First-principles data

Q: What does PBE give for LaAgOS (space group P3m1)?
A: The atomic volume is 22.4 A^3/atom.
In the lab, LaAgOS (P4/nmm) shows a volume of 18.74 Å³/atom (diffraction).

Task: estimate the PBE result for Pb$_8$Cd$_2$S$_5$Te$_5$ (space group Cm) (+2% uniaxial strain along [100], other dimensions held).
Answer: avg. NN distance r$_{NN}$ 2.870 Å, shortest Cd–neighbor distance in the first coordination shell 2.616 Å and maximum distance from Cd to its first-shell neighbors 2.929 Å

Q: What does PBE+U give for Eu$_2$CoIn$_8$ (space group P4/mmm)?
A: The atomic volume is 25.2 A^3/atom.

Task: estimate the HSE06 result for 1T-vanadium ditelluride (space group P-3m1).
Answer: maximum site-projected spin moment 1.810 Bohr magnetons